First-principles data

In the lab, RbCaCO3F (P-62m) shows a volume of 15.51 Å³/atom (293 K, diffraction). Within HSE06, RbCaCO3F (space group P-6m2) is found to have a volume of 15.2 Å³/atom.
Within PBEsol, trigonal Pt$_{2}$AuAg$_{3}$ intermetallic (space group P-3m1) is found to have a volume of 16.0 Å³/atom.